{"formula": "cubic BaFeO₃", "case": "under uniaxial strain of +1.2% in the [111] direction", "xc": "LDA", "net spin moment [Bohr magnetons per atom]": 0.70, "experimental value": "unstrained BaFeO3 (cubic perovskite, Pm-3m): saturation moment per atom = 0.7 μB (powder, in a saturating field, magnetisation)"}
{"formula": "Co2 Fe5 Ni1", "sg": "#131", "xc": "r²SCAN", "net spin moment [Bohr magnetons per atom]": 2.32}
{"formula": "Ag1 I1 Ni2 O6", "sg": "#146", "xc": "HISS", "remark": "not the ground state", "net spin moment [Bohr magnetons per atom]": 0.40}
{"formula": "Co1 Y3 Zn2", "sg": "#123", "xc": "WC", "net spin moment [Bohr magnetons per atom]": 0.07}
{"formula": "K1 Te2 Ti1", "sg": "#160", "xc": "HSE06", "net spin moment [Bohr magnetons per atom]": 0.25}
{"formula": "Co1 Ir1 O6 Pb1", "sg": "#162", "xc": "HSE06", "net spin moment [Bohr magnetons per atom]": 0.14}
{"formula": "Mg1 Mn1 S1 Te1", "sg": "#123", "xc": "rVV10+SOC", "remark": "not the ground state", "net spin moment [Bohr magnetons per atom]": 1.12}
{"formula": "Cu2 Mn1 Pt1", "sg": "#123", "case": "at 5 GPa", "xc": "PBEsol", "net spin moment [Bohr magnetons per atom]": 1.13}
{"formula": "Ge1 Mn1 O8 Sb2", "sg": "#65", "xc": "r2SCAN+rVV10", "remark": "not the ground state", "net spin moment [Bohr magnetons per atom]": 0.41}
{"formula": "Ag1 Al3 Fe2", "sg": "#123", "xc": "PBEsol", "net spin moment [Bohr magnetons per atom]": 0.13}
{"formula": "Li2 Lu1 Mn1 Se4", "sg": "#10", "xc": "AM05", "net spin moment [Bohr magnetons per atom]": 0.50}
{"formula": "Lu1 O6 Ru1 Sr2", "sg": "#123", "xc": "HSE06", "remark": "not the ground state", "net spin moment [Bohr magnetons per atom]": 0.27}
{"formula": "Fe1 Ge1 Sc1", "sg": "#139", "case": "FM", "xc": "AM05", "net spin moment [Bohr magnetons per atom]": 0.00}
{"formula": "C12H12Cl4CuN2", "sg": "P-1", "xc": "HSE06+D3(BJ)", "net spin moment [Bohr magnetons per atom]": 0.03}
{"formula": "Mn1 N1 Pb2 Sb1", "sg": "#123", "xc": "r²SCAN", "remark": "not the ground state", "net spin moment [Bohr magnetons per atom]": 0.88}
{"formula": "C1 Cr1 N4 Zr4", "sg": "#44", "xc": "HSE06", "net spin moment [Bohr magnetons per atom]": 0.25}
{"formula": "Co1 Fe3 Ni7 Pt1", "sg": "#47", "xc": "HSE06", "net spin moment [Bohr magnetons per atom]": 1.50}
{"formula": "Ag5 Br1 Co2 S4", "sg": "#44", "xc": "optPBE-vdW", "net spin moment [Bohr magnetons per atom]": 0.00}
{"formula": "Al3 Cr1", "sg": "#139", "xc": "LDA", "remark": "not the ground state", "net spin moment [Bohr magnetons per atom]": 0.56}
{"formula": "C1 Co1 Fe2 Sc1", "sg": "#123", "xc": "HSE06", "net spin moment [Bohr magnetons per atom]": 1.25}
{"formula": "C2 N2 Ni1 S1 Se1", "sg": "#8", "case": "↑↑ spin arrangement", "xc": "HSE06", "net spin moment [Bohr magnetons per atom]": 0.29}
{"formula": "Np1 Sn3", "sg": "#123", "case": "ε_biax = +1.5% in the (100) plane", "xc": "r²SCAN", "net spin moment [Bohr magnetons per atom]": 0.00}
{"formula": "CoGa2S4", "sg": "I-4", "case": "spins 120° spiral", "xc": "HSE06", "net spin moment [Bohr magnetons per atom]": 0.00}
{"formula": "Fe2 Si1 Zn1", "sg": "#123", "case": "+4.5% [001] uniaxial strain, lateral dimensions fixed", "xc": "LDA", "net spin moment [Bohr magnetons per atom]": 0.35}
{"formula": "MnZn", "sg": "P4/mmm", "case": "spins up-up-down", "xc": "r²SCAN", "net spin moment [Bohr magnetons per atom]": 0.52}
{"formula": "Hg2 Mn1 N4 P1", "sg": "#42", "xc": "WC", "net spin moment [Bohr magnetons per atom]": 0.00}
{"formula": "Fe1 Pd1 Ta3", "sg": "#67", "xc": "HSE06", "net spin moment [Bohr magnetons per atom]": 0.40}
{"formula": "Cd1 Ni3", "sg": "#139", "xc": "SCAN", "net spin moment [Bohr magnetons per atom]": 0.39}
{"formula": "Co4 Fe1 Pt1", "sg": "#216", "xc": "HSE06", "net spin moment [Bohr magnetons per atom]": 1.88}
{"formula": "Co1 Pt6 Rh2 Sc3", "sg": "#12", "case": "ε_biax = -1.2% in the (001) plane", "xc": "r²SCAN", "net spin moment [Bohr magnetons per atom]": 0.23}
{"formula": "C4 Cd1 Co1 N4 Se4", "sg": "#82", "xc": "r²SCAN", "net spin moment [Bohr magnetons per atom]": 0.21}
{"formula": "Ce1 Co1 Ru1", "sg": "#74", "xc": "LDA", "net spin moment [Bohr magnetons per atom]": 0.15}